GGA-PBE run on P2SiZn in P3m1 finished: theoretical density = 3.298 g/cc, mean nearest-neighbour distance = 2.267 Å, lattice parameter along the a axis = 3.791 Å, c-axis length = 6.288 Å, average Zn-site bond length (4 nearest neighbors) = 2.337 Å [measured: P2SiZn (chalcopyrite, I-42d): density 3.393 g/cm³ (single crystal, 298 K, X-ray density)]
GGA-PBE run on HfN in P-6m2, P = 5 GPa finished: mean density of states in a window of roughly ±0.2 eV centred on E_F = 0.733 states/eV per atom
GGA-PBEsol run on YbSnWO6 in P4mm finished: ΔE_f = -2.37 eV per atom
revPBE+D3 run on trigonal Te finished: cell volume per atom = 33.0 A^3/atom [measured: volume 33.94 Å³/atom (diffraction)]
GGA-PBE run on Zr2SnTiO8 in I-42m finished: ΔE_f = -2.78 eV per atom
GGA-PBE run on Ag3CdSnZn3 in Pmm2 (remark: doubtful: the k-mesh, or the interpolation on it, may be too coarse) finished: mean density of states in a window of roughly ±0.2 eV centred on E_F = 0.301 states/eV per atom
SevenNet-0 (machine-learned potential) run on BiNaO3 in R3c, initially R3c finished: Voigt–Reuss–Hill shear modulus = 47.61 GPa, Young's modulus E in the Hill approximation = 120.7 GPa, relative energy E_rel (reference: R-3c structure) = -12.46 meV/atom, Poisson's ratio from the Hill-averaged bulk and shear moduli = 0.268, longitudinal sound velocity v_l (polycrystalline) = 4.744 km/s, isotropic aggregate V_S = 2.671 km/s
GGA-PBEsol run on wurtzite CdSe in P6_3mc finished: calculated lowest direct bandgap = 0.429 eV [measured: band gap 1.74 eV (α, 298 K)]